Computed values

- Nb2O5 (space group #5), non-spin-polarized: r2SCAN mass per unit volume 4.28 g/cc, cohesive energy (E_coh) 6.70 eV/atom [measured: Nb2O5 (phase not stated): density = 4.55 g/cm³, cohesive energy = 6.85 eV per atom (atomization enthalpy at 298 K, from measured heats, thermochemical cycle)]
- Pd3P2S8 (space group P-3m1): r²SCAN+rVV10 mass per unit volume 3.57 g/cc, formation energy with respect to competing phases -43 meV atom⁻¹, cohesive energy (E_coh) 3.84 eV/atom
- ScSBr (space group #131): r2SCAN formation energy per atom -2.09 eV/atom
- ScPtGe (space group #62): r2SCAN net magnetization 0.00 μB/atom
- CsTiOF3 (space group #189): r²SCAN+rVV10 calculated VBM–CBM gap 3.41 eV
- KNbWO6 (space group Ima2): r²SCAN, of the electrons alone, at long wavelengths refractive index n 2.069, birefringence magnitude 0.168
- pyrite-type CdO2: an independent-particle absorption spectrum (r²SCAN, shifted to HSE06's gap) Δn(589 nm) 0.000, refractive index at 589 nm 1.95, calculated energy of the absorption threshold above the fundamental gap 0.08 eV
- SrBiO2Cl (space group #63): HSE06, of the electrons alone, at long wavelengths birefringence magnitude 0.155, refractive index n 1.927
- LuPd2Au (space group #119): r2SCAN net magnetization 0.00 μB/atom
- Na3O(N3) (space group #166): HSE06 calculated minimum vertical gap between the valence and conduction bands 3.76 eV
- La2IrPtI (space group #187): r²SCAN+rVV10 formation energy per atom -1.13 eV/atom
- CaNbO2N (space group #9): r2SCAN polar well depth 29.1 meV atom⁻¹, barrier height ΔE for switching the polarization from +P to −P 29.1 meV atom⁻¹
- TlPb2Nb3O10 (space group #156): r2SCAN electron density-of-states effective mass 0.92 m₀, minimum directional electron effective mass 0.57 m₀, largest principal value of the conduction-band effective mass tensor 10.74 m₀, splitting between the lowest and next conduction bands at the conduction band minimum 0.42 eV, density of states effective mass of holes mdh 14.18 m₀, minimum eigenvalue of the hole effective-mass tensor 28.20 m₀
- Be (space group #164): anisotropic Eliashberg theory in r²SCAN r2SCAN superconducting critical temperature from the anisotropic Eliashberg equations 0.0 K [measured: Be (P63/mmc): superconducting temperature = 0.026 K]
- ordered BaMg0.5Cd1.5 (space group #166): r²SCAN+rVV10 net magnetization 0.00 μB/atom
- Na5Li2Hg (space group P4/nmm): r2SCAN fraction of incident solar radiation absorbed by a flat surface 9 %, plasmonic quality factor −ε1/ε2 at 555 nm 5.25, reflectance at 555 nm 89 %, visible light transmission (VLT) at 10 nm film thickness 68 %, absolute reflectance anisotropy between polarizations at 555 nm 6 points, second-largest principal plasma energy ħω_p as a fraction of the largest 1